MgCu2-type Ni<sub>2</sub>Y was studied in PET-OMat-S (machine-learned potential), where its formation energy equals -0.43 eV atom⁻¹.

orthorhombic ordered YHf0.5Ti0.5C4 (Pmmm, No. 47) ((1+1) SL) was studied in PBE (remark: doubtful: it includes the strain energy of another functional's geometry), where its formation energy equals 0.18 eV atom⁻¹.

Within MACE-MPA-0 (machine-learned potential), Ni<sub>2</sub>Ru<sub>2</sub>GeSi<sub>3</sub> (Pm) is found to have a formation energy of -0.49 eV atom⁻¹.

CuAu-ordered InCuS<sub>2</sub> (P-4m2) was studied in LDA, where its formation energy equals -0.63 eV atom⁻¹. As measured, InCuS2 (I-42d) has a formation enthalpy of -221.7 kJ/mol.

Within WC, TaTiSi<sub>4</sub> (F222) (remark: doubtful: it includes the strain energy of another functional's geometry) is found to have a formation energy of -0.58 eV atom⁻¹.

VCsI<sub>3</sub> (P6<sub>3</sub>/mmc) was studied in r2SCAN, where its formation energy equals -1.40 eV atom⁻¹.

InAlCd<sub>2</sub>Cu<sub>2</sub>Mn<sub>2</sub> (P4mm) (superlattice period 2 + 2) was studied in LDA (remark: doubtful: it includes the strain energy of another functional's geometry), where its formation energy equals 0.14 eV atom⁻¹.

TiVCrN3 (P-3m1) was studied in LDA, where its formation energy equals -1.40 eV atom⁻¹.

ordered AlSb<sub>0.5</sub>As<sub>0.5</sub> (P-4m2) (superlattice period 3 + 3) was studied in PET-OMAD-S+D3(BJ) (machine-learned potential), where its formation energy equals -0.17 eV atom⁻¹.

Within PBEsol+D3(BJ), TlRbYb<sub>2</sub>S<sub>2</sub>Se<sub>2</sub> (R3m) (superlattice period 1 + 1) (remark: doubtful: it includes the strain energy of another functional's geometry) is found to have a formation energy of -1.29 eV atom⁻¹.

Zn<sub>2</sub>HgCdSe<sub>2</sub>Te<sub>2</sub> (Pm) (superlattice period 1 + 1) was studied in PBEsol, where its formation energy equals -0.41 eV atom⁻¹.

K2ClBr (R-3m) was studied in MACE-MPA-0 (machine-learned potential), where its formation energy equals -1.97 eV atom⁻¹.